r²SCAN gives cubic Pd3PbH (Pm-3m) an E_f of -0.23 eV atom⁻¹.
r²SCAN gives hexagonal Ti6WO3 (P6_3/mmc) an E_f of -1.71 eV atom⁻¹.
r²SCAN gives orthorhombic BaLa2Ni3Sn6 (Cmcm) an E_f of -0.63 eV atom⁻¹.
r2SCAN+U+rVV10 predicts that trigonal Co2TcO4(OH)3 (P-3) has an E_f of -1.30 eV atom⁻¹.
r²SCAN predicts that Ni5Cu10BN (P3m1) has an E_f of -0.07 eV atom⁻¹.
r2SCAN+rVV10 predicts that Rb7Al6Si6 (I4mm) has an E_f of -0.05 eV atom⁻¹.
r²SCAN gives hexagonal NaPd5 (P6/mmm) an E_f of 0.02 eV atom⁻¹.
r2SCAN+U predicts that triclinic NiTi7V7O24(PO4) (P1) has an E_f of -2.80 eV atom⁻¹.
r²SCAN predicts that trigonal CsTi27Mo6C30O6 (P-31m) has an E_f of -1.16 eV atom⁻¹.
r²SCAN predicts that orthorhombic Pb3SnO5 (Pmc2_1) has an E_f of -1.41 eV atom⁻¹.
r²SCAN gives TcFe2Co (Fm-3m) an E_f of 0.08 eV atom⁻¹.
r²SCAN gives CaCdFeAlO5 (P212121) an E_f of -2.38 eV atom⁻¹.
r2SCAN+rVV10 gives monoclinic Rb2Na2Bi2Si2O7(CO3)2 (C2) an E_f of -2.09 eV atom⁻¹.
HSE06 gives YAuO2 (R-3m) an E_f of -2.33 eV atom⁻¹.
r²SCAN predicts that hexagonal ThCo5 (P6/mmm) (no spin) has an E_f of 0.20 eV atom⁻¹. In experiments on ThCo5 (P6/mmm), the formation enthalpy is -102 kJ/mol (give or take 0.024, by direct synthesis calorimetry).
r2SCAN+rVV10 predicts that Sb2P2TeO8(PO4)2(P2O7) (R-3) has an E_f of -1.91 eV atom⁻¹.
r2SCAN+rVV10 predicts that orthorhombic InBF4 (Pnma) has an E_f of -2.73 eV atom⁻¹.
r²SCAN gives Lu2AgCuS4 (P3m1) an E_f of -1.53 eV atom⁻¹.
r²SCAN predicts that Hf3NiPt2 (Cmcm) has an E_f of -0.96 eV atom⁻¹.
r2SCAN+U gives LiLa2CoO6 (R-3) an E_f of -2.58 eV atom⁻¹.
optB86b-vdW gives monoclinic DyICl2 (C2/m) an E_f of -2.13 eV atom⁻¹.
r2SCAN+D4 predicts that CdGe2I2Br4 (P-3m1) has an E_f of -0.63 eV atom⁻¹.
r2SCAN+rVV10 predicts that Cu2HgSnTe4 (P21/m) (no spin) has an E_f of -0.11 eV atom⁻¹.
r2SCAN+U gives monoclinic La3CuO6 (P2/m) an E_f of -3.03 eV atom⁻¹.
r2SCAN+rVV10 predicts that rhombohedral Sr3LaSbTe2Se (R3m) has an E_f of -1.95 eV atom⁻¹.
r²SCAN gives trigonal Ti2Hg4N (P-3m1) an E_f of -0.60 eV atom⁻¹.
r²SCAN predicts that high-pressure clinoenstatite (MgSiO3) (C2/c) has an E_f of -3.06 eV atom⁻¹. Measurements on MgSiO3 (phase not stated) find a formation enthalpy of -369.89 kcal/mol (298.15 K).
rev-vdW-DF2 predicts that orthorhombic GeS has an E_f of -0.31 eV atom⁻¹. Experimentally, it has a formation enthalpy of -69 kJ/mol (orthorhombic).
r²SCAN gives tetragonal LiSm2CuO2Se2 (P-4m2) an E_f of -2.41 eV atom⁻¹.
r2SCANh gives monoclinic Zr2SnO5 (P2_1/c) an E_f of -3.14 eV atom⁻¹.
r2SCAN+rVV10 gives monoclinic HgSe (C2/c) an E_f of -0.22 eV atom⁻¹. In the lab, HgSe (α, F-43m) shows a formation enthalpy of -57 kJ/mol (298.15 K, evaluated from vapour pressure, emf and solubility data).
r²SCAN gives orthorhombic SbB3O6 (Cmc2_1) an E_f of -2.24 eV atom⁻¹.